Calculated properties

[rev-vdW-DF2] tetragonal Au2ZnSiTe4 (space group I-42m, tetragonal): theoretical band gap = 0.00 eV
[r2SCAN meta-GGA] L12 TiPd3 (space group Pm-3m, cubic), -2% (001) biaxial strain: theoretical band gap = 0.00 eV
[rev-vdW-DF2] BaAgGe3 (space group I4mm): theoretical band gap = 0.00 eV
[HSE06 hybrid DFT] tetragonal BeZn3Te4 (space group P-4m2, tetragonal), +2.4% (100) biaxial strain, out-of-plane dimension fixed: theoretical band gap = 2.28 eV
[HSE06 hybrid DFT] Cs2SrRuO6 (space group Fm-3m): theoretical band gap = 1.47 eV
[HSE06 hybrid DFT] BaAuGe3 (space group I4mm), on the lattice of BaIrGe3: theoretical band gap = 0.00 eV
[HSE06@PBE] tetragonal gold(I) chloride (space group I41/amd, tetragonal), +3% (001) biaxial strain, out-of-plane dimension fixed: theoretical band gap = 2.79 eV
[optB86b-vdW] orthorhombic AgBiSe (space group Pnma, orthorhombic): theoretical band gap = 0.00 eV
[HSE06 hybrid DFT] cubic platinum pernitride (space group Pa-3, cubic), +1.5% axial strain in the [001] direction: theoretical band gap = 2.28 eV
[HISS] orthorhombic hafnium monosilicide (space group Cmcm, orthorhombic): theoretical band gap = 0.00 eV
[SCAN] trigonal TiSn3SSe7 (space group P3m1, trigonal): theoretical band gap = 0.35 eV
[MS-B86bl] SrCa5Se6 (space group C2/m): theoretical band gap = 2.63 eV
[HSE06 hybrid DFT] inverse perovskite Ti3InN, +1.5% axial strain in the [001] direction: theoretical band gap = 0.00 eV
[HSE06 hybrid DFT] orthorhombic gadolinium scandate (space group Pnma, orthorhombic), -3% axial strain in the [001] direction: theoretical band gap = 6.19 eV
[HSE06 hybrid DFT] Fr2AsCl5 (space group I4mm), -0.75% biaxial strain in the (001) plane: theoretical band gap = 4.14 eV
[HSE06 hybrid DFT] tetragonal ScTiRh (space group P4/nmm, tetragonal): theoretical band gap = 0.00 eV
[DFT-LDA] rhombohedral ordered Ge0.75Si0.25 (space group R-3m, rhombohedral): theoretical band gap = 0.24 eV
[HSE06 hybrid DFT] LiScSn2O6 (space group R3), on the lattice of LiAlSn2O6: theoretical band gap = 4.97 eV
[HSE06 hybrid DFT] tetragonal CaCu2SiS4 (space group I-42m, tetragonal): theoretical band gap = 3.06 eV
[rMS-RPBEl] cubic W3Ru (space group Pm-3n, cubic), cell parameters taken from Ta3Ru: theoretical band gap = 0.00 eV
[DFT-LDA] orthorhombic Sr3SiO (space group Imma, orthorhombic): theoretical band gap = 0.00 eV [measured: Sr3SiO (Pnma): optical gap 0.84 eV (from a Tauc plot for a direct gap, at room temperature, by diffuse reflectance, on a pressed powder)]
[PBE0] AsSeBr (space group P21/m): theoretical band gap = 2.25 eV
[SCAN] cubic Ba2TiSnO6 (space group Fm-3m, cubic), under an applied pressure of 6 GPa: theoretical band gap = 3.52 eV
[DD-r²SCANH] β-platinum dioxide (space group Pnnm, orthorhombic): theoretical band gap = 1.12 eV [measured: PtO2 (P-3m1): band gap 1.3 eV (film, optical)]